DFT results

the Boltzmann equation for a metal (on r2SCAN's electron-phonon coupling, with PBEsol's spin-orbit correction) predicts that rhombohedral ordered Hf0.5Ti0.5N in R-3m has a mean free path of electrons at 300 K in r2SCAN, with any correction for spin-orbit coupling of 3.5 nm, a phonon-limited resistivity at 300 K of 21.73 μΩ cm, a resistivity at 300 K of a square wire 8 nm wide in r2SCAN, with any correction for spin-orbit coupling of 28.9 μΩ cm, a Drude lifetime of the electrons at 300 K in r2SCAN, with any correction for spin-orbit coupling of 4.5 fs, a ratio of the highest to the lowest resistivity by direction in r2SCAN, with any correction for spin-orbit coupling of 1.20 and a phonon-limited resistivity at 300 K along the best direction in r2SCAN, with any correction for spin-orbit coupling of 20.52 μΩ cm.
r2SCAN meta-GGA gives monoclinic Zr6CN5 in C2/m a bulk modulus of 255 GPa.
r2SCAN0, of the electrons alone, at long wavelengths gives SrCa3O4 in Pm-3m a birefringence of 0.000 and a refractive index of 1.794.
r2SCAN+rVV10 predicts that monoclinic SnS2 (tin(IV) sulfide) in P21/c has a lattice thermal conductivity along a at 300 K by the Boltzmann equation in r2SCAN of 0.78 W/(m K), a lattice thermal conductivity along b at 300 K by the Boltzmann equation in r2SCAN of 0.86 W/(m K), a lattice thermal conductivity along c at 300 K by the Boltzmann equation in r2SCAN of 1.00 W/(m K), a free path beyond which half of the heat is carried at 300 K by the Boltzmann equation in r2SCAN of 17.7 nm, a mean lattice thermal conductivity with one isotope of each element at 300 K by the Boltzmann equation in r2SCAN of 0.90 W/(m K) and a share of the heat-carrying phonons' scattering that is by four-phonon collisions at 300 K by the Boltzmann equation in r2SCAN of 15.8 %. When SnS2 (P-3m1) is measured, the thermal conductivity is 3.45 W/(m K) (nanostructure, 16 nm, in the basal plane, 295 K, microfabricated thermoelectric measurement platform).